monoclinic AlIn4Sb3P2 in Cm, +1% biaxial strain in the (001) plane; optB86b-vdW; volume per atom 30.5 Å³ per atom
monoclinic CdNbBr4 in C2/m; DFT-LDA; volume per atom 25.3 Å³ per atom
cubic TaHf3O in Pm-3m, +3% uniaxial strain along [110]; OFR2; volume per atom 17.3 Å³ per atom
NiAs-type magnesia; DFT (PBEsol); volume per atom 9.6 Å³ per atom [measured: MgO (Fm-3m): volume = 9.34 Å³/atom (diffraction)]